First-principles data

With r2SCAN+D3(BJ), we obtain for a sheet of SnTe2 (space group R-3m) (1 layer) (remark: doubtful: this method may have relaxed the cell to another structure than the given one) a cleaving energy of 0.32 J/m². With DFT-r2SCAN, we obtain for chromium substituting for aluminum in gahnite (ZnAl2O4) (1 in 8) a ΔE_sub of 2.21 eV. Calculations on a neutral selenium-site vacancy (next to 4 In) in SnGeIn4Se8 (space group R3m) (28-atom cell, from the pure elements) with PET-OMAD-S (machine-learned potential) yield a formation enthalpy of 1.61 eV. With DFT-PBEsol, we obtain for Sr2Zn2BiAsF2 (space group Imma) a formation enthalpy of -1.78 eV atom⁻¹. Calculations on a (100) slab of FeIrB (space group Fdd2) (8.4 Å film) with DFT-PBEsol yield a surface energy γ of 2.50 J/m². Calculations on CrMoB2 (space group Amm2) with RPA@r2SCAN yield a ΔH_mix relative to CrB (Cmcm) and MoB (Cmcm) of 27.99 meV atom⁻¹. With DFT-HSE06, we obtain for a (10-10) slab of Mg3RhAl3Si2 (space group P-62m) (5.8 Å film) (remark: doubtful) an E_vac − EF of 4.39 eV. Calculations on YPt3P (space group Pm) with DFT-PBEsol yield a DOS within ~0.4 eV of EF of 0.468 states/eV per atom. Calculations on Ag2Cu3 (space group R-3m) with DFT-PBEsol yield a formation enthalpy of 0.11 eV atom⁻¹. With HISS, we obtain for a (11-20) slab of SrPdAs (space group P63/mmc) (6.4 Å film) a theoretical Eg of 0.00 eV. With DFT-r2SCAN, we obtain for a (010) thin film of SrAu2AgGe (about 9 Å thick ({100} on the underlying tetragonal axes), with Si for the outermost Ge) a DOS within ~0.2 eV of EF of 0.383 states/eV per atom. Calculations on a neutral palladium interstitial in Y3RhPd2InSn2 (space group Cm) (27-atom cell, from the pure elements) with DFT (LDA) (remark: doubtful: it includes the strain energy of another functional's geometry) yield a formation enthalpy of 0.87 eV. With DFT-HSE06, we obtain for a (101) thin film of RuIrCu (about 10 Å thick) a theoretical Eg of 0.00 eV. With DFT-PBEsol, we obtain for RuCuAl4 (space group I4/mmm) a DOS within ~0.4 eV of EF of 0.466 states/eV per atom. Calculations on Sc5IrPt4 (space group P4/mmm) with DFT-PBEsol yield a DOS within ~0.2 eV of EF of 0.585 states/eV per atom. With DFT-PBEsol, we obtain for a (100) slab of ZrTa2WC4 (space group I-4m2) (4.5 Å film) an E_vac − EF of 3.28 eV. Calculations on a (110) slab of ZrNH (space group F-43m) (5.3 Å film) with r2SCAN+SOC yield a theoretical direct band gap of 1.437 eV. With DFT-PBEsol, we obtain for a (010) slab of Ta11Nb (space group Cmmm) (7.0 Å film) a DOS within ~0.2 eV of EF of 1.353 states/eV per atom. With DFT-PBEsol, we obtain for a (010) slab of ordered GaP0.75Sb0.25 (space group Cm) (5.9 Å film) a theoretical direct band gap of 0.352 eV. Calculations on a neutral W vacancy in WMo3 (space group P2/m) (32-atom cell) with DFT-PBEsol yield a DOS within ~0.4 eV of EF of 0.601 states/eV per atom. With DFT-r2SCAN, we obtain for a neutral antimony-site vacancy (next to 2 Co) in Co3AuSb12 (space group R-3) (32-atom cell) a DOS within ~0.4 eV of EF of 0.340 states/eV per atom. Calculations on a (10-10) slab of Rh2NiZn3 (space group P-3m1) (7.2 Å film) with DFT-PBEsol yield a surface energy γ of 2.14 J/m². With HSE06+D3, we obtain for a 2D sheet of Li2PdBr6 (space group P-31m) (1 layer) a theoretical direct band gap of 2.422 eV. Calculations on Au2Al (space group Cmc21) with SevenNet-l3i5 (machine-learned potential) yield a formation enthalpy of -0.35 eV atom⁻¹. When Au2Al (phase not stated) is measured, the formation enthalpy is -25 kcal/mol (298 K). With DFT-r2SCAN, we obtain for grattarolaite (Fe3PO7) (remark: not the ground state) a highest spin magnetic moment among all atomic sites of 4.167 μ_B. Experiment gives Fe3PO7 (R3m) an ordered moment of 4.14 μB (for Fe, at 4.5 K, by neutron diffraction, on a powder). With rVV10, we obtain for bismuth substituting for tin (site 2 of 4) in Sn4GeS4Se6 (space group P3m1) (1 in 12) a ΔE_sub of 0.78 eV. Calculations on a neutral ruthenium-on-titanium antisite (site 3 of 4) in Ti4TaRu3Cu2 (space group Cm) (30-atom cell, from the pure elements) with r2SCAN+SOC (remark: doubtful: it includes the strain energy of another functional's geometry) yield a formation enthalpy of 1.33 eV. With DFT-PBEsol, we obtain for YCoNi3Sn6 (space group Cm) a theoretical Eg of 0.00 eV. Calculations on mercury substituting for gold in Au2ZnAt4 (space group P-42m) (1 in 8) with DFT-r2SCAN yield a ΔE_sub of 0.14 eV. With DFT-PBEsol, we obtain for strontium substituting for calcium in CaMg3 (space group P63/mmc) (1 in 12) a DOS within ~0.4 eV of EF of 0.614 states/eV per atom. Calculations on the (100) surface of BaAg2Ge2 (space group I4/mmm) (6.8 Å film) with DFT-r2SCAN yield an average nearest-neighbor distance of 2.730 angstrom, a film thickness (nucleus to nucleus) of 4.871 angstrom and a separation of the closest pair of atoms of 2.426 angstrom. With LAK, we obtain for Ta2MoN3 (space group P-62m) a DOS within ~0.4 eV of EF of 0.523 states/eV per atom.